First-principles data

Na2TeO4 (space group I-42m, tetragonal) was studied in DFT-PBEsol, where its atomic volume equals 19.3 A^3/atom. Measurements on Na2TeO4 (Pbcn) find a volume of 13.22 Å³/atom (diffraction).